Simulation summary

compound; space group; system; theory; remark; result; experiment
TaLi4O5; C2/m, No. 12; -; r2SCAN+rVV10; -; heat of formation -2.42 eV per atom; -
SbAs2Se6; C2/c; -; phonons alone in r2SCAN, at 300 K; -; electronic mean free path ℓ at T = 300 K calculated with r²SCAN 1.8 nm; -
CuLi2Sb; F-43m, No. 216; (331)-oriented surface; r2SCAN; may be polar; E_surf 0.59 J m-2; -
BiPd2Ca2; Immm, No. 71; -; r2SCAN, for the best-conducting or the mean polarisation; above a zero of ε1 at 1.46 eV that is too damped to count; energy of the lowest-lying plasmon mode for the most conducting or the mean polarization 10.88 eV; -
Nb6Mn3O11; P-3m1, No. 164; start: r²SCAN; spin-polarised G₀W₀@r2SCAN (with r2SCAN+U's spin-orbit coupling added); -; "QP gap E_g (G0W0/r2SCAN, with spin-orbit interaction) 1.11 eV; exchange splitting of the conduction band edge from G0W0 on top of r2SCAN including spin-orbit coupling 0.00 eV; E(lowest empty d) − E_CBM (G₀W₀/r²SCAN + SOC) 0.00 eV"; -
CuAu-type copper indium disulfide; -; -; HSE06; -; "calculated direct gap E_g^dir 1.20 eV; theoretical density 4.68 g/cc; E_hull (compound itself excluded from the hull) -80 meV per atom"; "CuInS2 (I-42d): band gap = 1.5 eV (optical absorption and thermoreflectance); CuInS2 (chalcopyrite, I-42d): density = 4.75 g/cm³"
In4SnSb2Se; I-42m; -; r2SCAN+rVV10; -; heat of formation -0.24 eV per atom; -
SnCu2Se2S; Cc, No. 9; -; r2SCAN; -; "theoretical density 5.45 g/cc; E_hull (compound itself excluded from the hull) 32 meV per atom; cohesive energy of the solid 3.52 eV per atom"; -
TaHfC2; I41/amd, No. 141; -; r2SCAN; -; "avg. imaginary dielectric constant from band-to-band transitions (800–2500 nm) 17.7; average C_abs/V of a small sphere in water (λ = 700–1350 nm) 10.6 μm² per μm³; average C_abs/V of a small sphere in water (λ = 400–700 nm) 17.7 μm² per μm³"; -
CaFe2O4-type strontium yttrate; -; -; HSE06; -; "ε_∞ 3.67; lowest zone-center optical phonon frequency 68 cm-1; highest Γ-point phonon frequency including LO–TO splitting 635 cm-1"; -
Mo2GdTlO8; Pbcn, No. 60; -; r2SCAN+U; -; lowest optic-mode frequency ω_opt,min 13 cm-1; -
FeCaOSe; Pnma, No. 62; -; r2SCAN; -; "theoretical density 4.22 g/cc; E_hull (compound itself excluded from the hull) 45 meV per atom; cohesive energy of the solid 4.86 eV per atom"; -